crystal; space group; case; method; remark; result; expt.
(1 0 0) MgCrCo₂P₂ surface; P2₁/m, #11; -; DFT-r2SCAN; -; electron work function 4.03 eV; -
MnTi2O6; Pnnm; (100) surface; DFT-r2SCAN; -; E_surf 0.92 J/m²; -
(0 0 1) Ca₃Ag₄I₁₀ surface; P1̄, #2; -; DFT-r2SCAN; perhaps lowered by a distortion; E_surf 0.17 J/m²; -
scheelite-type NaSmW₂O₈; I4̄, #82; -; r²SCAN+rVV10; -; incompressibility 87 GPa; -
Zn2SiO4; I-42d; (110) surface; DFT-r2SCAN; -; E_surf 1.11 J/m²; -
(1 0 5) BaPd₂Ge₂ surface; I4/mmm, #139; -; DFT-PBEsol; -; E_surf 0.79 J/m²; -
Ba₅Si₈O₂₁; C2/c, #15; -; PBE0; -; cell volume per atom 15.8 Å3/atom; volume = 15.52 Å³/atom (diffraction)
HgAl2Si3As4; C2; -; G₀W₀@r²SCAN (with r²SCAN's spin-orbit coupling added); -; "calculated G0W0+SOC direct band gap 2.14 eV; calculated direct QP gap minus fundamental QP gap (G_0W_0, SOC included) 0.31 eV"; -